Computed values

compound; space group; measured; functional; result
LiNbF6; R-3; -; hybrid DFT (HSE06); calculated direct band gap 7.66 eV
hexagonal YTl3; P63/mmc; YTl3 (Pm-3m): volume = 25.71 Å³/atom (diffraction); DFT (r2SCAN); volume per atom 26.7 Å³/atom